Simulation summary

Compound	Space group	System	Functional	Remark	Computed energy gap [eV]	measured
YPd2Cd	P63/mmc	at 9 GPa	vdW-DF3-opt1	-	0.00	-
intermetallic Pd<sub>2</sub>In	R3m	-	HSE06 hybrid DFT	-	0.00	-
YCuS2	P3m1	-	M11	-	7.25	-
Ba2Pd3	Immm	-	HSE06 hybrid DFT	-	0.00	-
strontium bromide SrBr<sub>2</sub>	Pnma	-	WC	-	4.35	-
gadolinium yttrium oxide Gd<sub>3</sub>YO	Pm-3m	at 0.5 GPa	PBEsol+SOC	-	0.00	-
Heusler TaCo<sub>2</sub>Al	-	-	r2SCAN meta-GGA	-	0.00	-
ordered MgTe<sub>0.2</sub>Se<sub>0.8</sub>	Immm	-	HSEsol	-	1.63	-
intermetallic CoPt<sub>2</sub>NiAl<sub>4</sub>	Cmmm	-	HSE06 hybrid DFT	-	0.00	-
intermetallic Cr<sub>2</sub>Fe	P-3m1	at 2.5 GPa	DFT (PBEsol)	-	0.00	-
wurtzite GaN	P6<sub>3</sub>mc	(11-20)-plane biaxial strain: +1%	DD-r²SCANH	-	3.50	unstrained GaN (wurtzite, P63mc): band gap = 3.5 eV
GaSF	R3m	at 8 GPa	DFT-LDA	-	3.30	-
CaMo2O4	I41/amd	+2.4% uniaxial strain along [100]	HSE06 hybrid DFT	-	2.09	-
inverse Heusler Fe2CoSi	F-43m	-0.75% biaxial strain in the (001) plane	PBEsol+SOC	-	0.00	-
FeCo4Mn	P6/mmm	+2.4% uniaxial strain along [0001]	DFT (PBEsol)	doubtful	0.00	-
potassium tin hafnium selenide K<sub>2</sub>SnHfSe<sub>4</sub>	P2/m	-	HSE06 hybrid DFT	-	0.62	-
ordered Sn<sub>0.25</sub>Si<sub>0.75</sub>	Cmcm	(100)-plane biaxial strain: -2.25%	HSE06 hybrid DFT	-	0.00	-
intermetallic V<sub>3</sub>Zn	P4/mmm	-	DFT (PBEsol)	-	0.00	-
gallium sulfide Ga<sub>2</sub>S<sub>3</sub>	R-3c	-	evGW@r²SCAN	-	1.81	Ga2S3 (Cc): band gap = 3.2 eV
intermetallic MgLaCuAu	R3m	-	HSE06 hybrid DFT	-	0.00	-
ordered VGe<sub>0.5</sub>Si<sub>1.5</sub>	Amm2	at the lattice parameters of W<sub>2</sub>GeSi<sub>3</sub>	HSE06 hybrid DFT	-	0.00	-
wolframite-type GaTaO<sub>4</sub>	-	under uniaxial strain of -1% in the [100] direction	DD-RSH-CAM	-	6.37	unstrained GaTaO4 (P2/c): band gap = 4.61 eV (powder, diffuse reflectance)
Ga2PAs	P3m1	+1% biaxial strain in the (0001) plane	r2SCAN meta-GGA	-	1.12	unstrained Ga2PAs (alloy, F-43m): band gap = 2.0 eV (300 K)
TaRuFe4	F-43m	-	r2SCAN meta-GGA	-	0.00	-